Simulation summary

Pb4Pt (Ccce) by optB88-vdW -> V/N 30.2 Å^3/atom [lab value: Pb4Pt (P4/nbm): volume = 26.55 Å³/atom (diffraction)]
Ni6PGaSn (P-6) by DFT (PBE) -> V/N 12.6 Å^3/atom
SnSi4C3Ge2 (R3m) by DFT (PBE) -> V/N 15.7 Å^3/atom
Sn2STe (R-3m) by PET-OMAD-S (machine-learned potential) -> V/N 27.1 Å^3/atom